* ThN₂H₂ [Pa3̄]: hybrid DFT (HSE06) calculated E_g^dir 4.30 eV
* Ca₆TeO₆(O₂)₃ [R3̄]: hybrid DFT (HSE06) calculated E_g^dir 4.06 eV
* TlSn₂F₅ [P2₁/m]: hybrid DFT (HSE06) calculated E_g^dir 4.20 eV
* Ca2YO2(PO4) [Cmc21]: DFT (r2SCAN) calculated E_g^dir 4.63 eV
* LuSI [R3̄m]: hybrid DFT (HSE06) calculated E_g^dir 3.96 eV
* Na₂B₃N₃S [P321]: hybrid DFT (HSE06) calculated E_g^dir 3.18 eV
* TlBiMoO₆ [Cm]: r2SCAN+U calculated E_g^dir 2.80 eV
* ThAlCN [P6₃mc]: hybrid DFT (HSE06) calculated E_g^dir 2.48 eV
* Ba3In2O5Cl2 [I4/mmm]: hybrid DFT (HSE06) calculated E_g^dir 3.85 eV
* Hf2N2IBr [P21/m]: r2SCAN+D4 calculated E_g^dir 2.37 eV
* monoclinic GaAlO₃: hybrid DFT (HSE06) calculated E_g^dir 5.18 eV, calculated E_gap with SO coupling 5.11 eV; vs experiment: GaAlO3 (alloy, R-3c): band gap 6.45 eV (film, XPS energy-loss onset)
* zirconium nitride fluoride [R3̄m]: hybrid DFT (HSE06) calculated E_g^dir 3.20 eV
* SnAs₂O₇ [R3̄]: hybrid DFT (HSE06) calculated E_g^dir 4.95 eV
* Hg₂(SO₃)(SO₄) [Pm]: DFT (r2SCAN) calculated E_g^dir 2.59 eV
* BaErCuS3 [Cmcm]: hybrid DFT (HSE06) (remark: 4f levels left out) calculated E_g^dir 2.28 eV
* NaSiBO₄ [I4̄]: DFT (r2SCAN) calculated E_g^dir 6.68 eV
* Sm₂PaPO₄ [R3̄m]: DFT (r2SCAN) (remark: 4f levels left out) calculated E_g^dir 1.49 eV
* Rb3MoO4(OH) [C2]: hybrid DFT (HSE06) calculated E_g^dir 4.66 eV
* BaSc₂Te₄ [Pnma]: hybrid DFT (HSE06) calculated E_g^dir 1.04 eV
* Tl₃ICl₂ [P4/mmm]: hybrid DFT (HSE06) calculated E_g^dir 2.48 eV
* chalcopyrite zinc tin diphosphide [I4̄2d]: hybrid DFT (HSE06) calculated E_g^dir 1.73 eV; vs experiment: band gap 1.45 eV (298 K)
* potassium calcium triiodide [Cmcm]: r2SCAN+rVV10 calculated E_g^dir 4.10 eV
* Mo₂O₅Cl₂ [C2/m]: hybrid DFT (HSE06) calculated E_g^dir 3.20 eV
* BaNiO₂ [Cmcm]: hybrid DFT (HSE06) calculated E_g^dir 2.68 eV
* ThNI [P4/nmm]: hybrid DFT (HSE06) calculated E_g^dir 3.65 eV
* Li₂SrCaH₆ [Fm3̄m]: hybrid DFT (HSE06) calculated E_g^dir 2.49 eV
* thallium(I) uranate [Cmce]: hybrid DFT (HSE06) calculated E_g^dir 3.31 eV
* calcium scandium oxide [Fd3̄m]: hybrid DFT (HSE06) calculated E_g^dir 5.80 eV
* Li₃MgAlTe₂Se₂ [Pnma]: r2SCAN+rVV10 calculated E_g^dir 2.74 eV
* Rb₃GaTe₃ [C2/m]: hybrid DFT (HSE06) calculated E_g^dir 2.57 eV
* PbCd(BO₃)₂ [R3̄]: HSE06+D3 calculated E_g^dir 3.64 eV, density 6.56 g/cm³, formation energy ΔE_cp relative to the most competing phases -7 meV per atom
* BePdF₄ [C2/c]: hybrid DFT (HSE06) calculated E_g^dir 3.85 eV